Computed values

3C-silicon carbide, uniaxially strained by +3% along [111] by DFT (PBEsol) -> volume per atom 11 Å³/atom [experiment: unstrained SiC (F-43m): volume = 10.35 Å³/atom (diffraction)]
rhombohedral lithium nitrate (space group No. 167), +1.6% (0001) biaxial strain by PBE+D4 -> volume per atom 10 Å³/atom
TaAg3 (space group Pm-3m) by EAM (force field) -> volume per atom 17 Å³/atom
half-Heusler HfNiSi, pressure: 4 GPa by PET-OMat-S (machine-learned potential) -> volume per atom 16 Å³/atom
hexagonal LaZn$_5$ (space group No. 191) by DFT-LDA -> volume per atom 17 Å³/atom [experiment: volume = 18.36 Å³/atom (296 K, diffraction)]
B2 nickel monoaluminide by r2SCAN+rVV10 -> volume per atom 12 Å³/atom [experiment: volume = 11.96 Å³/atom (diffraction)]
LiCu2Si (space group Fm-3m) by DFT-LDA -> volume per atom 11 Å³/atom [experiment: volume = 12.04 Å³/atom (diffraction)]
trigonal GeMoW (space group No. 156) by DFT (PBEsol) -> volume per atom 15 Å³/atom
AlSb (space group F-43m) by DFT (PBE) -> volume per atom 30 Å³/atom [experiment: volume = 28.86 Å³/atom (diffraction)]
Sc3GaN4 (space group R-3m) by DFT-LDA -> volume per atom 11 Å³/atom
fluorite cadmium fluoride by PET-MAD-S 1.6 (machine-learned potential) -> volume per atom 13 Å³/atom [experiment: volume = 13.03 Å³/atom (diffraction)]
tetragonal Fe$_2$Si$_2$Zr (space group No. 139) by DFT-LDA -> volume per atom 13 Å³/atom